First-principles data

Q: What does GGA-PBEsol give for TaTiN₂ in P3̄m1, #164 (on the lattice of HfTaN2)?
A: The calculated band gap is 0.00 eV.

Task: estimate the DD-r²SCANH result for Bi₂SiO₅ in Cmc2₁, #36.
Answer: calculated band gap 4.82 eV

Task: estimate the WC result for Al₃InN₄ in P3m1, #156.
Answer: calculated band gap 1.48 eV

Q: What does HSE give for AlMn in Pm3̄m, #221 (+1.6% biaxial strain in the (110) plane, other dimensions held)?
A: The calculated band gap is 0.00 eV.

Task: estimate the HSE result for AgInCl4 in I-4 (at 3 GPa).
Answer: calculated band gap 3.84 eV

Q: What does r²SCAN give for NiCu₃La₆ in Amm2, #38 (+1% uniaxial strain along [010])?
A: The calculated band gap is 0.00 eV.

Q: What does SOGGA11 give for In₆CdZn₂Y₃ in C2/m, #12 (+2% uniaxial strain along [010], other dimensions held)?
A: The calculated band gap is 0.00 eV.

Task: estimate the DSH result for Ga₂TeS in P6₃mc, #186 (+0.8% biaxial strain in the (0001) plane).
Answer: calculated band gap 1.82 eV

Q: What does r²SCAN give for Zr3Sb2O3 in Cmcm?
A: The calculated band gap is 0.00 eV.

Task: estimate the GGA-PBEsol result for Li6NBr3 in P-3m1.
Answer: calculated band gap 2.01 eV

Q: What does r²SCAN give for In₂ScYN₄ in P4/mmm, #123 (+1.2% biaxial strain in the (001) plane)?
A: The calculated band gap is 0.27 eV.

As measured, ZrBaS3 (distorted perovskite, Pnma) has a band gap of 1.81 eV (ceramic, 300 K, photoluminescence).
Task: estimate the HSEsol result for ZrBaS₃ in C2/m, #12.
Answer: calculated band gap 0.94 eV